We ran DFT (PBEsol) on rock-salt InP (space group Fm-3m) and found that its volume is 20.3 Å³ per atom. Experiment gives InP (F-43m) a volume of 25.03 Å³/atom (diffraction).

When InAl5As3P3 (space group P3m1) is calculated with DFT (PBEsol), the c13 is 40.88 GPa, the c33 is 147.2 GPa, the c44 is 34.08 GPa, the ν_VRH is 0.278, the Vickers hardness (empirical model) is 5.946 GPa and the vL (polycrystal) is 6.046 km s⁻¹.

When MnPd2Pb (space group Fm-3m) (on the lattice of MnPd2Sn) is calculated with optB86b-vdW, the density of states N(E) averaged over approximately EF ± 0.2 eV is 0.492 states/eV per atom, the avg. Fermi velocity vF is 6.012 10⁵ m/s, the spin polarization near EF is -18.11 % and the largest local magnetic moment (spin contribution) is 3.820 μ_B.

When L10 MnPd (+3% uniaxial strain along [001]) is calculated with v2-sregTM, the magnetic moment is 0.00 Bohr magnetons per atom.

When TiIr (space group Cmmm) (-1.5% biaxial strain in the (001) plane) is calculated with GAM, the density of states N(E) averaged over approximately EF ± 0.2 eV is 0.862 states/eV per atom, the avg. Fermi velocity vF is 3.654 10⁵ m/s, the E_strained − E_unstrained is 11.85 meV atom⁻¹ and the mean in-plane stress σ∥ (positive = tensile) is -7.092 GPa.

We ran SCAN+rVV10 on PdPtS4 (space group P2/m) and found that its calculated Eg is 0.17 eV.

When Bi2GaO4F (space group C2/m) is calculated with DFT (PBEsol), the shear sound speed (polycrystalline) is 2.071 km s⁻¹ and the θD from the mean sound velocity is 294.6 K.

We ran r2SCAN meta-GGA on In2Ga3AlAs6 (space group P3m1) and found that its volume is 24.6 Å³ per atom.

We ran r2SCAN meta-GGA on RbYLuF7 (space group Amm2) (remark: doubtful) and found that its hole conductivity effective mass (directional harmonic mean) is 6.769 m0.

We ran r²SCAN0 on zinc-blende CdS (space group F-43m) and found that its calculated Eg is 3.03 eV. When it is measured, the band gap is 2.4 eV (sphalerite).

We ran r2SCAN meta-GGA on SrIn2O4 (space group Pnma) (-3% biaxial strain in the (010) plane, other dimensions held) and found that its εs is 11.6. As measured, unstrained SrIn2O4 (Pnma) has a static permittivity of 12.3 (polycrystal, 96.5% dense, microwave dielectric measurement).

When GaAlN2 (space group R3m) is calculated with DFT (PBEsol), the volume is 10.9 Å³ per atom.

We ran HSEsol on CsScTe2 (space group P63/mmc) and found that its calculated Eg is 1.49 eV.

When RbPbSbBr5Cl (space group P1) is calculated with DFT (PBEsol), the mean electronic dielectric constant ε∞ is 3.760 and the direction-averaged n(0) is 1.939.

When Ti4NbC4 (space group I4/m) is calculated with HSE06 hybrid DFT, the volume is 11.3 Å³ per atom.

When PbO (space group Imm2) is calculated with B1WC, the calculated minimum direct band gap is 2.478 eV. As measured, PbO (P4/nmm) has a smallest direct gap of 2.84 eV (300 K, optical absorption).

When CrGa2O4 (space group P-3m1) is calculated with vdW-DF2 (remark: doubtful: it includes the strain energy of another functional's geometry), the heat of formation is -1.87 eV per atom.

When CdZnTe2 (space group Pmm2) is calculated with mBEEF, the calculated Eg is 1.30 eV.

We ran DFT (PBEsol) on Be2CdZn3Te6 (space group P3m1) (+4.5% shear strain between [1-100] and [11-20]) and found that its calculated Eg is 1.16 eV.

When WPtCu (space group P4/nmm) is calculated with HISS+SOC, the calculated Eg is 0.00 eV.

When Cd3TeS2 (space group C2) is calculated with DFT-LDA (remark: doubtful: it includes the strain energy of another functional's geometry), the ΔH_mix relative to CdTe (P3121) and CdS (P3121) is 24.89 meV atom⁻¹.

We ran HSE06 hybrid DFT on Mg2ZrN2 (space group P-3m1) (-2% uniaxial strain along [0001]) (remark: without LO-TO splitting) and found that its ω_max(Γ) is 527 cm^-1.

We ran r2SCAN meta-GGA on Sc2InN3 (space group Immm) and found that its unit cell dimension a is 3.238 angstrom, its lattice constant b is 4.567 angstrom, its c lattice constant is 9.643 angstrom, its volumetric mass density is 5.746 g/cm³, its mean nearest-neighbor separation is 2.244 angstrom and its shortest N–neighbor distance in the first coordination shell is 2.225 angstrom.

We ran DFT-LDA on HfZr2N (space group C2) (remark: doubtful: it includes the strain energy of another functional's geometry) and found that its heat of formation is -1.14 eV per atom.